Calculated properties

C14H12N2S4 (P-1) | HSEsol | calculated energy band gap 1.6 eV
Ag1 Au7 Cu1 Sn3 (Imm2) | r²SCAN | atomic volume 18 Å3/atom
Tl2CrFCl3 (Immm) | HSE06 | largest local magnetic moment (spin contribution) 3.314 Bohr magnetons
Fe3 S4 Zn1 (P-43m) | r²SCAN (remark: not the ground state; doubtful) | bulk modulus 76 GPa
Cs3RbK2P2 (P3m1) | PET-MAD-S 1.6 (machine-learned potential) | atomic volume 41 Å3/atom
Ba1 Br1 Ca1 P1 (R-3m) | r²SCAN (remark: doubtful) | mh* (harmonic average over directions) 7.704 m₀
Hf6 Ni1 Pt1 (Pm-3) | HSE06 | formation energy from the elements -0.2 eV per atom
ordered ZrS0.5Se1.5 (Cm) | LDA (remark: doubtful: it includes the strain energy of another functional's geometry) | formation energy from the elements -1.2 eV per atom
ZrTi2VC4 (C2/m) | AM05 | average DOS within approximately ±0.2 eV of the Fermi level 0.297 states/eV per atom
Cs2 I5 Sc1 (P4/mmm) | PBEsol | atomic volume 48 Å3/atom
Pt3 S3 Se5 V1 (P3m1) | MS0 | magnetization M 0.1 μB per atom
Cu1 Mn3 P4 Sr2 (P-4m2) | PET-OMat-S (machine-learned potential) (remark: without LO-TO splitting) | ω_max(Γ) 333 1/cm
chalcopyrite silver aluminum selenide (I-42d) | HSEsol | calculated energy band gap 2.1 eV; vs observed: band gap = 2.5 eV
PbSnZn2Te4 (P3m1) | PBEsol (remark: doubtful: the gap is so narrow that the bands may be inverted) | electron effective mass m* 0.47 m₀
thallium(I) oxide (Tl2O) (R-3m) | r²SCAN | calculated energy band gap 0.8 eV
CoMn2TaO6 (P1) | r²SCAN (remark: doubtful: it includes the strain energy of another functional's geometry) | formation energy from the elements -2.2 eV per atom
H1 In1 O1 (P-1) | vdW-DF2 | atomic volume 17 Å3/atom
Cu3 S1 Se3 V1 (R3m) | HSE06 | calculated minimum direct band gap 2.149 eV | shear modulus (VRH average) 20.96 GPa | Hill Young's modulus EH 52.29 GPa | elastic stiffness c11 61.50 GPa | elastic stiffness c12 19.18 GPa | elastic stiffness c13 23.19 GPa
Ba2 Ni1 P2 (I4/mmm) | PET-OMat-S (machine-learned potential) | lowest Γ-point phonon frequency excluding acoustic modes (imaginary reported as negative) 41.80 1/cm
Cr1 Ni1 (P4/mmm) | SCAN | calculated energy band gap 0.0 eV
S2 Se2 Ta1 W1 (P-3m1) | LDA | formation energy from the elements -0.9 eV per atom
Ir2 La3 Rh2 Zr1 (P4mm) | PBEsol | calculated energy band gap 0.0 eV
Mn2 Pb1 Se1 Te2 (P3m1) | SevenNet-0 (machine-learned potential) (remark: not the ground state; without LO-TO splitting) | ω_max(Γ) 194 1/cm
bismuth tungstate (Bi2WO6) (Aea2), -1% biaxial strain in the (100) plane | r²SCAN (remark: doubtful) | electron effective mass m* 1.93 m₀